| Formula | Space group | System | Theory | Remark | Computed band gap [eV] | measured |
|---|---|---|---|---|---|---|
| C2 Ge3 La2 Si1 W4 | I4mm | ε = +1.6% along [110], all other strain components zero | HSE06 | - | 0.00 | - |
| ScInW2O8 | P-3m1 | - | CAM-B3LYP | - | 7.45 | - |
| titanium phosphide | P-6m2 | - | HISS | - | 0.00 | - |
| Cu2 S3 Se1 Si1 Sr1 | P1 | biaxially strained by +1.6% in the (001) plane | r2SCAN | - | 1.79 | - |
| antimony trisulfide | P2_1/c | biaxially strained by +0.8% in the (010) plane | HSE06+D3(BJ) | - | 2.33 | unstrained Sb2S3 (Pnma): band gap = 1.62 eV |
| cadmium sulfide | R3m | biaxially strained by +2.25% in the (0001) plane | rVV10 | - | 0.80 | unstrained CdS (P63mc): band gap = 2.4 eV (295 K) |
| Ge2 O8 Si1 Sn1 | Cmmm | - | r2SCAN0 | - | 5.08 | - |
| potassium thallium indium iodide (K3TlIn2I6) | Cm | - | DD-r2SCANH | - | 4.06 | - |
| rubidium sodium lithium selenide (Rb2NaLiSe2) | P-4m2 | - | HSE06 | - | 3.21 | - |
| intermetallic HfMn3CuZn | R3m | - | HSE03+SOC | - | 0.00 | - |
| ScRuGa | P-62m | - | HSE06 | - | 0.00 | - |
| calcium cadmium germanide (CaCdGe) | P4/nmm | lattice parameters set to CaMgGe values | WC | - | 0.00 | - |
| Al4 As1 P2 Sb1 | I-4 | - | GW (G0W0 from HSE06) | - | 2.08 | - |
| D03 Mg3La | - | - | HISS | - | 0.00 | band gap = 0 eV (a metal, no gap) |
| Ba2 C1 P2 Sc2 | I4/mmm | - | HISS | - | 0.00 | - |
| NaRb2TlF6 | R-3 | - | HSE06 | - | 5.68 | - |
| gallium oxide | Pnnm | - | PBEsol | - | 1.56 | Ga2O3 (C2/m): band gap = 4.9 eV (bulk) |
| intermetallic MgCo2Al3 | P4/mmm | lattice parameters set to MgRu2Al3 values | PBEsol | - | 0.00 | - |
| tantalum ruthenium germanide (TaRu2Ge) | Fm-3m | - | PBEsol | - | 0.00 | - |
| cadmium tin selenide (CdSn2Se3) | P-3m1 | - | PBEsol | - | 0.00 | - |
| ZnHg2SSe2 | Cmc21 | on the lattice of CdHg2SSe2 | r2SCANh | - | 0.58 | - |
| 1T-TiSe2 | P-3m1 | +2.4% uniaxial strain along [1-100], other dimensions held | rVV10 | - | 0.00 | unstrained TiSe2 (1T, normal (undistorted) phase, P-3m1): band gap = 0.08 eV (single crystal, ARPES) |
| S1 Se3 Te1 Zn5 | R3m | lattice parameters set to Sn5SSe3Te values | r2SCAN | - | 0.00 | - |
| Cu1 Ge1 P1 S1 | R3m | +2.25% shear deformation between [1-100] and [11-20] | MGGAC | doubtful: the gap is so narrow that the bands may be crossed or inverted | 0.12 | - |